GGA-PBEsol predicts that SnWO5 [Cm, #8] (under biaxial strain of +1.5% in the (001) plane, other dimensions fixed) has an electron effective mass of 1.63 electron masses.
GGA-PBE gives NaCuTe [P4/nmm, #129] an electron effective mass of 0.09 electron masses.
GGA-PBE predicts that Cu2SnP2Cl2 [Fmm2, #42] has a density of 3.944 g/cm³, a mean distance to the nearest neighbour of 2.346 Å, a lattice constant a of 6.521 Å, a lattice constant b of 7.503 Å, a lattice constant c of 13.04 Å and a mean distance from the Sn site to its 4 nearest neighbours of 2.768 Å.
r2SCAN meta-GGA gives disodium molybdate [Fd-3m, #227] (-1% [001] uniaxial strain) (remark: without LO-TO splitting) a highest zone-center phonon of 912 cm⁻¹. In experiments on unstrained Na2MoO4 (cubic spinel, Fd-3m), the highest zone-centre phonon is 888 cm⁻¹ (powder, 300 K, Raman spectroscopy).
GGA-PBEsol predicts that WAl4 [Cm, #8] has a density of states within about 0.4 eV of the Fermi level of 0.282 states/eV per atom.
GGA-PBEsol predicts that ZrTi2VC4 [Pmmm, #47] has a density of states within about 0.2 eV of the Fermi level of 0.320 states/eV per atom.
rev-vdW-DF2 gives WMoSSe3 [P3m1, #156] an electron effective mass of 0.54 electron masses.
LDA (VWN) predicts that CsLaTiNbO6 [F-43m, #216] has a calculated band gap of 0.00 eV.
GGA-PBE gives SiGe [P21/m] a hole mass (harmonic mean over directions) of 0.131 m_e.
GGA-PBEsol gives TaSbO5 [Amm2] (-2.4% uniaxial strain along [010]) a longest distance from O to its first shell of neighbours of 2.223 Å and a mean transverse strain of 0.617 %.
PET-OMat-S (machine-learned potential) gives TiSiC2 [P3m1, #156] (P3m1 configuration, 38% heteroatomic pairs) a volume of 11.9 Å³ per atom.
GGA-PBEsol gives Gd2GeSi [Amm2] (+1.6% biaxial strain in the (001) plane, other dimensions held) a magnetic moment of 3.61 μB per atom.
GGA-PBE predicts that Ge4SSe3 [Imma] (remark: doubtful: it includes the strain energy of another functional's geometry) has a formation energy of -0.19 eV per atom.
GGA-PBE predicts that NaAgSe [P4/nmm, #129] has a formation energy of -0.67 eV per atom.
PET-OMAD-S (machine-learned potential) gives AgSbTeSe [R3m, #160] a shear modulus (Hill average) of 20.56 GPa, a Young's modulus (Hill average) of 55.48 GPa, an elastic constant C11 of 95.23 GPa, an elastic constant C12 of 47.24 GPa, an elastic constant C13 of 50.75 GPa and an elastic constant C33 of 70.01 GPa.
PET-OMAD-S (machine-learned potential) gives NbTa5 [Cmmm, #65] a shear modulus (Hill average) of 23.33 GPa and a Young's modulus (Hill average) of 66.94 GPa.